Simulation summary

ordered NiGe₀.₅Si₀.₅(100) (P2₁), 9.2 Å film
functional: DFT (PBE)
remark: doubtful: it includes the strain energy of another functional's geometry
specific surface energy: 0.42 J m⁻²

ordered Ga₀.₄Al₀.₆P₀.₂As₀.₈(100) (I-4m2), 6.0 Å film
functional: DFT (PBEsol)
average distance from each atom to its closest neighbor: 2.418 Å
slab thickness between the outermost nuclei: 4.511 Å
smallest interatomic separation: 2.349 Å

GaCl₂ (Pnna)
functional: HSE06@PBE
calculated minimum vertical band gap: 4.586 eV

matlockite-type PbFBr, Te_Br defect, 1 in 8
functional: DFT (PBE)
net spin magnetization integrated over the cell: 0.995 μB
largest local magnetic moment (spin contribution): 0.367 μB

BaCd₂Sb₂(10-11) (P-3m1), 11.2 Å film
functional: DFT (PBEsol)
remark: doubtful: it includes the strain energy of another functional's geometry
specific surface energy: 0.38 J m⁻²

AlSb(110), 4.4 Å film
functional: PBEsol+D3(BJ)
CBM depth below vacuum: 3.81 eV
observed: electron affinity 3.65 eV (single crystal, (110) face, photoelectric threshold minus gap)

PbCdSe2 (P3m1), neutral Se vacancy (site 2 of 4), 32-atom cell, from the pure elements
functional: PET-MAD-S 1.6 (machine-learned potential)
remark: doubtful: it includes the strain energy of another functional's geometry
E_f: 2.74 eV

ordered MnS₀.₅Se₀.₅ (R-3m), P_Se defect, 1 in 7
functional: PET-OMat-S (machine-learned potential)
ΔE_sub: 0.25 eV

NiBr₂ (R-3m), two-dimensional crystal, 4 layers
functional: PBE+D3(BJ)
cleavage energy Ecl: 0.27 J m⁻²

ordered Sn₀.₅Ge₀.₅Bi₂Te₄ (C2/m)
functional: DFT-LDA
directional harmonic mean hole mass ⟨1/mh*⟩⁻¹: 0.082 m_e

Li2SiO3 (Cmc21), Zn substituting for Li, 1 in 12
functional: r2SCAN meta-GGA
a-axis length: 9.429 Å
length of lattice vector b: 5.432 Å
lattice parameter c: 4.728 Å
mean distance between the dopant and its 4 nearest neighbours: 2.178 Å
relative change in mean atomic volume: 3.493 %

MoCr₂Si₆ (C222), Ta_Mo defect, 1 in 4
functional: vdW-DF-cx
remark: doubtful: the moment doesn't fit the electron count, so bands are partly filled on this k-mesh
net spin magnetization integrated over the cell: 0.547 μB
largest local magnetic moment (spin contribution): 0.091 μB

InTe (R3m), two-dimensional crystal, 2 layers
functional: r2SCAN+D3(BJ)
ionisation energy: 5.31 eV

SnS (Pnma), (110) surface, 3.8 Å film
functional: HSE06@PBE
calculated E_gap: 1.51 eV
observed: bulk SnS (herzenbergite, Pnma): band gap 1.1 eV (indirect)

BN (P-6m2), two-dimensional crystal, 1 layer
functional: DFT (PBEsol)
ionisation energy: 5.92 eV

TiGeSi(001) (C2/c), 8.6 Å film
functional: DFT (PBEsol)
density of states within about 0.2 eV of the Fermi energy: 0.858 states/eV per atom

Sb2Se3 (Pnma), sheet, 1 layer
functional: HSE06@PBE
calculated E_gap: 1.36 eV
observed: bulk Sb2Se3 (Pnma): band gap 1.2 eV (300 K)

ferroelectric LiTaO3 (R3c), (11-20) surface, 7.7 Å film
functional: RPBE
calculated E_gap: 3.12 eV
observed: bulk LiTaO3 (R3c): band gap 4.7 eV

ordered InP₀.₅As₀.₅ (Cm), under -1.5% of biaxial strain in the (10-10) plane ({211} on the underlying cubic axes)
functional: DFT (PBEsol)
calculated occupied-unoccupied gap: 0.026 eV

Si₂GeS₆ (C2)
functional: PET-OMAD-S+D3(BJ) (machine-learned potential)
bulk modulus B: 37 GPa

TiMo3N4 (P-6m2)
functional: DFT (PBEsol)
volume per atom: 9.7 Å3/atom

Ti₄GeC₃ (P-43m), P_Ge defect, 1 in 4
functional: DFT (PBE)
a-axis length: 4.965 Å
mean distance between the dopant and its 4 nearest neighbours: 2.373 Å
relative change in mean atomic volume: -0.761 %

RuCuAl₄ (I422), Co_Ru defect, 1 in 4
functional: DFT (PBEsol)
a-axis length: 5.924 Å
lattice parameter c: 5.048 Å
mean distance between the dopant and its 10 nearest neighbours: 2.482 Å
relative change in mean atomic volume: -1.921 %

ordered Mg₀.₂₅Cd₀.₅Zn₀.₂₅Te₀.₅Se₀.₅ (P1)
functional: PBEsol+U
directional harmonic mean hole mass ⟨1/mh*⟩⁻¹: 0.238 m_e

Co₃Zn₂O₈ (P6₃mc), v_Co⁰ defect, 26-atom cell, from the pure elements
functional: DFT (PBEsol)
E_f: 6.43 eV

MnBiInTe₄ (R3m), two-dimensional crystal, 2 layers
functional: DFT-LDA
net magnetization: 0.68 μB/atom

chalcopyrite CdGeAs₂(110) (I-42d), 8.4 Å film
functional: PW91
calculated E_gap: 0.62 eV
observed: bulk CdGeAs2 (I-42d): band gap 0.53 eV

NbS₂ (R-3m), two-dimensional crystal, 1 layer
functional: LDA+SOC
density of states within about 0.2 eV of the Fermi energy: 0.602 states/eV per atom

Zn3STe2 (Cm), (010) surface, 12.6 Å film
functional: HSE06@PBE
CBM depth below vacuum: 3.55 eV

FeB-type TiSi (Pnma)
functional: rev-vdW-DF2
density of states within about 0.2 eV of the Fermi energy: 0.289 states/eV per atom

ordered Hf₀.₅Zr₀.₅Ge₀.₅Si₀.₅O₄ (I-4)
functional: r2SCAN+rVV10
volume per atom: 10.0 Å3/atom

ordered LiFeP₀.₅As₀.₅ (P4mm), C_P defect, 1 in 4
functional: DFT (PBE)
ΔE_sub: 1.90 eV